Calculated properties

CoTlO₂ in Pna2₁, no. 33 | PBE+U | magnetic moment 0.00 μB/atom
indium tantalate in P-4m2, no. 115 | PBEsol (remark: doubtful) | electron effective mass 0.75 m_e
Al₅GaPSb₄As in Pm, no. 6, -0.75% biaxial strain in the (100) plane | PBE | volume 27.0 Å³/atom
AgBiS2 in Amm2 | vdW-DF-C09 | formation energy -0.29 eV/atom [expt.: AgBiS2 (phase not stated): formation enthalpy = -118.6 kJ/mol (298 K, EMF)]
Fe₂Se₃O₉ in P6₃/m, no. 176 | PBEsol (remark: not the ground state) | magnetic moment 0.71 μB/atom
W₃TaSi₈ in Pmmm, no. 47, +1% biaxial strain in the (001) plane | PBE | volume 14.2 Å³/atom
Ta2W2S5Te3 in Cm | PBE+D3(BJ) (remark: doubtful) | density of states within about 0.4 eV of the Fermi level 0.442 states/eV per atom
TiHfPb₂O₆ in Pmm2, no. 25, -3% biaxial strain in the (001) plane | PBE | energy relative to the unstrained cell 8.095 meV/atom | mean in-plane stress, positive in tension -2.370 GPa
MoNbS₃Se in P3m1, no. 156 | PBE+D3(BJ) | density 5.419 g/cm³ | mean distance to the nearest neighbour 2.455 Å | lattice constant a 3.253 Å | lattice constant c 12.17 Å | mean distance from the Nb site to its 6 nearest neighbours 2.509 Å
Ta2CoCu in P4/mmm | PBEsol | density 14.19 g/cm³ | mean distance to the nearest neighbour 2.663 Å | lattice constant a 2.765 Å | lattice constant c 7.412 Å | mean distance from the Ta site to its 14 nearest neighbours 2.859 Å
Sn₂Fe₃Y in P-62m, no. 189 | PBE | volume 18.2 Å³/atom
ZnPbSiS₄ in R3m, no. 160 | PBE+D3(BJ) | volume 22.2 Å³/atom
Pb₂SiGeN₄ in P3m1, no. 156, +2% biaxial strain in the (0001) plane, other dimensions held | HSE06@PBE | theoretical smallest direct gap 2.346 eV
ScBiO2Te in I4mm | MACE-MPA-0 (machine-learned potential) | volume 18.6 Å³/atom
dhcp aluminum | CHGNet 0.3.0 (machine-learned potential) | volume 16.6 Å³/atom [expt.: Al (Fm-3m): volume = 16.60 Å³/atom (diffraction)]
ordered Zr₀.₅Ti₀.₅O₂ in I-4m2, no. 119, +2% biaxial strain in the (001) plane | rigid-ion Morse (force field) | volume 13.2 Å³/atom
CrCoCsF₇ in Cmcm, no. 63 | PBE+U | lattice constant a 6.386 Å | lattice constant b 12.62 Å | lattice constant c 7.882 Å
Zr₃Se₄S₂, free-standing 2D crystal | PBE | theoretical band gap 0.57 eV
Li2NbBiO6 in R3, -1.5% biaxial strain in the (0001) plane, other dimensions held | PBEsol | electron effective mass 0.60 m_e
mercuric telluride in F-43m, no. 216 | PBEsol | bulk modulus 42 GPa [expt.: bulk modulus = 43.7 GPa (single crystal, 290 K, from measured single-crystal stiffnesses)]
wurtzite beryllium sulphide in P6₃mc, no. 186, at 5 GPa | PBE | static dielectric constant 7.0
Ir2Au2Ga3Al3 in Pm, -0.8% uniaxial strain along [001] | PBE | density of states within about 0.2 eV of the Fermi level 0.208 states/eV per atom
TiHfSr₂O₆ in I4/m, no. 87, -1% biaxial strain in the (001) plane | PBEsol | energy relative to the unstrained cell 2.742 meV/atom | mean in-plane stress, positive in tension -3.246 GPa
thortveitite-type indium germanate in C2/m, no. 12, +3.6% biaxial strain in the (010) plane | HSE06@PBE | theoretical smallest direct gap 3.184 eV [expt.: unstrained In2Ge2O7 (C2/m): band gap = 4.43 eV]
aluminium phosphate in I-4, no. 82 | PBEsol | volume 15.8 Å³/atom [expt.: AlPO4 (P3121): volume = 12.86 Å³/atom (diffraction)]
ordered GaSe₀.₅S₀.₅ in P-6m2, no. 187 | LDA | theoretical smallest direct gap 1.098 eV
WTiO₅ in Pm, no. 6, at 7.5 GPa | GLLB-SC | theoretical band gap 2.82 eV
awaruite (FeNi₃), +2% biaxial strain in the (001) plane | rev-vdW-DF2 | magnetic moment 1.16 μB/atom [expt.: unstrained FeNi3 (Pm-3m): saturation moment per atom = 1.183 μB (magnetic induction)]
hexagonal InGaO3 in P63/mmc | PBEsol (remark: without LO-TO splitting) | highest zone-center phonon 648 cm-1
Sc₃Lu₂N₅ in Immm, no. 71 | PET-OMAD-S (machine-learned potential) | formation energy -1.90 eV/atom
Al2PAs in Cm, -0.5% uniaxial strain along [100] | PBEsol | lattice constant a 13.00 Å | lattice constant b 3.945 Å | lattice constant c 6.831 Å | density 3.078 g/cm³ | mean distance to the nearest neighbour 2.388 Å | shortest distance from Al to its first shell of neighbours 2.367 Å
ordered PbS₀.₇₅Te₀.₂₅ in Cm, no. 8 | PBEsol | mean distance from the Pb site to its 4 nearest neighbours 2.928 Å